When spinel ZnFe2O4 (space group Fd-3m) is calculated with revPBE+D3 (remark: in its own antiferromagnetic order), the net moment is 0.00 μB/atom.

We ran BLYP on B₆Yb (space group Pm-3m) and found that its net moment is 0.00 μB/atom.

We ran AM05 on 2-MnP₄ and found that its net moment is 0.00 μB/atom.

When lacunar spinel GaNb₄S₈ is calculated with optB86b-vdW, the net moment is 0.00 μB/atom.

We ran r2SCAN on Ba₂CuO₆Te (space group C2/m) (remark: in its own antiferromagnetic order) and found that its net moment is 0.00 μB/atom.

When Ge₃Ti₅ (space group P6₃/mcm) is calculated with vdW-DF-cx, the net moment is 0.00 μB/atom.

We ran vdW-DF3-opt2 on kieserite-type FeSO₄·H₂O (remark: in its own antiferromagnetic order) and found that its net moment is 0.00 μB/atom.

Experimentally, EuGe3Ir (I4mm) has a saturation moment per atom of 1.4 μB (single crystal, in a saturating field, high-field magnetization). We ran r2SCANh on EuGe₃Ir (space group I4mm) (remark: in its own antiferromagnetic order) and found that its net moment is 0.00 μB/atom.

In the lab, FeSi (phase not stated) shows a saturation moment per atom of 0.1 μB (5 K, disordered alloy, per Fe atom, magnetisation measurements). When epsilon-FeSi (space group P2₁3) is calculated with revTPSS, the net moment is 0.00 μB/atom.

When β-FeO₄S is calculated with r2SCAN+U (remark: in its own antiferromagnetic order), the net moment is 0.00 μB/atom.

When C15 Co₂Hf is calculated with BLYP, the net moment is 0.38 μB/atom.

When CuSO4 (space group Pnma) is calculated with vdW-DF-cx (remark: in its own antiferromagnetic order), the net moment is 0.00 μB/atom.

When half-Heusler BiGdPd is calculated with optB86b-vdW (remark: in its own antiferromagnetic order), the net moment is 0.00 μB/atom.

When ilmenite CoO₃Ti is calculated with r2SCAN+D3 (remark: in its own antiferromagnetic order), the net moment is 0.00 μB/atom.

We ran BEEF-vdW on rhodochrosite (CMnO₃) (remark: in its own antiferromagnetic order) and found that its net moment is 0.00 μB/atom.

When MoI2 (space group Cmce) is calculated with vdW-DF3-opt2, the net moment is 0.00 μB/atom.

We ran LDA on orthorhombic MnO₃Tb (remark: in its own antiferromagnetic order; 4f moments left out) and found that its net moment is 0.00 μB/atom.

When MnGeP2 (space group I-42d) is calculated with r2SCAN0 (remark: in its own antiferromagnetic order), the net moment is 0.00 μB/atom.

When D022 Al₃V (space group I4/mmm) is calculated with LDA, the net moment is 0.00 μB/atom.

When Zr2Co (space group I4/mcm) is calculated with r2SCAN+D4 (remark: in its own antiferromagnetic order), the net moment is 0.00 μB/atom.

Experiment gives Fe4N (Pm-3m) a saturation moment per atom of 1.78 μB (0 K, absolute saturation). When antiperovskite Fe₄N is calculated with r2SCAN+rVV10, the net moment is 2.17 μB/atom.

Experimentally, FeLuO3 (Pnma) has a saturation moment per atom of 0.0108 μB (orthoferrite, in a saturating field, weak ferromagnetic moment of canted antiferromagnet). We ran HSE06 on orthorhombic FeLuO₃ (remark: in its own antiferromagnetic order) and found that its net moment is 0.00 μB/atom.

In experiments on CdCr2S4 (Fd-3m), the saturation moment per atom is 0.8286 μB (single crystal, 4.5 K, SQUID magnetometry at 1 T). We ran B3LYP on spinel CdCr2S4 (space group Fd-3m) and found that its net moment is 0.86 μB/atom.

When CNiO₃ (space group R-3c) is calculated with BEEF-vdW (remark: in its own antiferromagnetic order), the net moment is 0.00 μB/atom.

We ran revTPSS on CeO₄P (space group P2₁/c) and found that its net moment is 0.17 μB/atom.

When AgGdGe (space group P-62m) is calculated with HSE06 (remark: in its own antiferromagnetic order), the net moment is 0.00 μB/atom.

We ran optB86b-vdW on alpha-KO₈W₂Yb and found that its net moment is 0.08 μB/atom.

We ran PBE+D3 on α-MnO₄S (remark: D3 may have made this false; in its own antiferromagnetic order) and found that its net moment is 0.00 μB/atom.

When LiYbW2O8 (space group P2/c) is calculated with revPBE+D3, the net moment is 0.08 μB/atom.

We ran rVV10 on T′-phase CuNd₂O₄ (remark: 4f moments left out) and found that its net moment is 0.01 μB/atom.

As measured, GdPt (Pnma) has a net moment of 3.35 μB/atom (at 4.2 K, from the spontaneous magnetisation). We ran rev-vdW-DF2 on GdPt (space group Pnma) and found that its net moment is 3.56 μB/atom.

We ran B3LYP on HoIr (space group Pm-3m) (remark: in its own antiferromagnetic order; 4f moments left out) and found that its net moment is 0.00 μB/atom.